Computed values

formula	space group	system	theory	remark	result	lab value
MnFe2Co	Pmmm, orthorhombic	-	GGA-PBE	-	average v_F 2.629 10⁵ m/s; spin polarisation in the vicinity of the Fermi level 54.18 %; maximum spin magnetic moment on a single atom 2.491 μ_B	-
cubic NbN	-	-	GGA-PBEsol	-	average v_F 9.006 10⁵ m/s	-
CuPtMn2	F-43m, cubic	-	AM05	not the ground state	average v_F 2.432 10⁵ m/s; maximum spin magnetic moment on a single atom 3.455 μ_B	-
LaPb2	P6/mmm, hexagonal	-	r²SCAN	doubtful	average v_F 5.585 10⁵ m/s	-
SnCuO2	P4mm, tetragonal	-	PBE+D3(BJ)	-	average v_F 3.530 10⁵ m/s	-
InGaS2	P4/mmm, tetragonal	-	r²SCAN	doubtful	average v_F 8.385 10⁵ m/s	-
hcp La	P63/mmc	-	GGA-PBEsol	doubtful	average v_F 3.368 10⁵ m/s	-
NiCoSi	F-43m, cubic	-	GGA-PBE	-	average v_F 2.599 10⁵ m/s	-
NaPb3	Pm-3m	-	LDA	doubtful	average v_F 6.210 10⁵ m/s	-
Co2GaSn	P4/mmm, tetragonal	-	GGA-PBEsol	-	average v_F 4.361 10⁵ m/s; maximum spin magnetic moment on a single atom 0.727 μ_B	-
NbP	P63/mmc, hexagonal	hexagonal wurtzite as starting point	r²SCAN	doubtful	average v_F 4.539 10⁵ m/s	-
Heusler MnFe2Al	Fm-3m	on the lattice of VFe2Al	GGA-PBE	-	average v_F 1.351 10⁵ m/s; maximum spin magnetic moment on a single atom 2.372 μ_B	-
simple cubic Bi	-	-	vdW-DF-cx	doubtful	average v_F 16.71 10⁵ m/s	-
L11 NiCu	-	pressure: 3 GPa	GGA-PBE	-	average v_F 3.470 10⁵ m/s; maximum spin magnetic moment on a single atom 0.156 μ_B	-
AgCuSn2	P3m1, trigonal	-	GGA-PBE	doubtful	average v_F 9.149 10⁵ m/s	-
AgTe2Se	I4/mmm, tetragonal	-	GGA-PBEsol	-	average v_F 7.846 10⁵ m/s	-
HfZrN2	P-6m2, hexagonal	biaxially strained by +2.25% in the (10-10) plane, cell otherwise fixed	r²SCAN	doubtful	average v_F 4.655 10⁵ m/s	-
CuCd	Pm-3m, cubic	-	AM05	doubtful	average v_F 13.28 10⁵ m/s	-
Ag2PdSn	P3m1, trigonal	with the lattice vectors of Ag2CuSn	PBE+rVV10L	doubtful	average v_F 8.003 10⁵ m/s	-
SnPb3	P-4m2, tetragonal	-	LDA	doubtful	average v_F 5.999 10⁵ m/s	-
AgNiPCl	R3m	-	GGA-PBEsol	-	average v_F 2.337 10⁵ m/s	-
GaZn	P4/mmm	-	LDA	doubtful	average v_F 12.99 10⁵ m/s	-
BePbSTe	R3m, rhombohedral	-	vdW-DF-cx	-	average v_F 11.46 10⁵ m/s	-
NiBNP	P-6m2	+1.2% biaxial strain in the (0001) plane	LDA	doubtful	average v_F 2.837 10⁵ m/s	-
Al2CoNi	P4/mmm, tetragonal	-	rSCAN	doubtful	average v_F 6.430 10⁵ m/s	-
CaPd	Pm-3m	on the lattice of CaHg	r²SCAN	doubtful	average v_F 7.242 10⁵ m/s	-
hexagonal close-packed Lu	-	pressure: 6 GPa	r²SCAN	doubtful	average v_F 3.409 10⁵ m/s	-
L12 LaPb3	-	-	r²SCAN	doubtful	average v_F 5.751 10⁵ m/s	-
rhombohedral Sb	R-3m	at 6 GPa	GGA-PBEsol	-	average v_F 6.875 10⁵ m/s	-
1T-PtSe2	P-3m1, trigonal	-	r²SCAN	doubtful	average v_F 4.137 10⁵ m/s	-
simple cubic Sn	-	-	GGA-PBE	-	average v_F 13.11 10⁵ m/s	-
MnTe	P63/mmc	-	AM05	-	average v_F 3.369 10⁵ m/s; maximum spin magnetic moment on a single atom 3.789 μ_B	ordered moment = 4.62 μB (for Mn, at 2 K, by neutron diffraction, on a single crystal)